Computed values

1. tetragonal Pt2Ni3 [I4/mmm, No. 139]: r²SCAN volume 13 Å³ per atom
2. Pu4As3P [Pm-3m]: PBEsol volume 23 Å³ per atom
3. orthorhombic Y4CSeS [Imma, No. 74]: r²SCAN volume 24 Å³ per atom
4. SrGa5 [P6/mmm]: PBEsol volume 20 Å³ per atom
5. monoclinic InGa3Al6As6Sb4 [C2, No. 5]: PET-OMat-S+D3(BJ) (machine-learned potential) volume 26 Å³ per atom
6. Fe6Co3Ni3Pt2 [Amm2]: EAM (force field) volume 11 Å³ per atom
7. rhombohedral Au3Al2 [R-3m, No. 166]: r²SCAN volume 17 Å³ per atom
8. orthorhombic potassium trifluoroargentate(II) [Pnma, No. 62]: PET-MAD-S 1.6 (machine-learned potential) volume 16 Å³ per atom [observed: volume = 16.09 Å³/atom (293 K, diffraction)]
9. trigonal Ga8Sb7P [P3m1, No. 156]: BEEF-vdW volume 29 Å³ per atom
10. rhombohedral Sc3CF3 [R-3, No. 148]: rVV10 volume 14 Å³ per atom
11. tetragonal HfZr3Pd2 [P4mm, No. 99]: PET-MAD-S 1.6 (machine-learned potential) volume 20 Å³ per atom
12. monoclinic In3GaTe2Se2 [Cm, No. 8]: PET-MAD-S 1.6+D3(BJ) (machine-learned potential) volume 31 Å³ per atom
13. monoclinic TaTi3Cu6Ga2 [Cm, No. 8]: r²SCAN volume 14 Å³ per atom
14. orthorhombic Cu3AsSe4 [Pmm2, No. 25]: PET-OMat-S (machine-learned potential) volume 22 Å³ per atom
15. monoclinic Nb4Pd3Pt9 [Cm, No. 8]: r²SCAN volume 16 Å³ per atom
16. cubic Li3BiO4 [I-43m, No. 217]: r²SCAN volume 10 Å³ per atom
17. cubic ThIrBi [F-43m, No. 216]: r²SCAN+SOC volume 27 Å³ per atom
18. triclinic MoOICl3 [P1, No. 1]: LDA volume 22 Å³ per atom
19. VRhNi2 [P4/mmm]: r²SCAN+rVV10 volume 12 Å³ per atom
20. Cd4Ge4As3P5 [Cm]: PBEsol volume 24 Å³ per atom
21. tetragonal Ba4CaZn [P4/mmm, No. 123]: r²SCAN+SOC volume 51 Å³ per atom
22. orthorhombic TiCl2I [Cmcm, No. 63]: rev-vdW-DF2 volume 28 Å³ per atom
23. InGaNb2O8 [P2]: PBEsol volume 11 Å³ per atom
24. monoclinic Mg3S2Se [Cc, No. 9]: PBEsol volume 24 Å³ per atom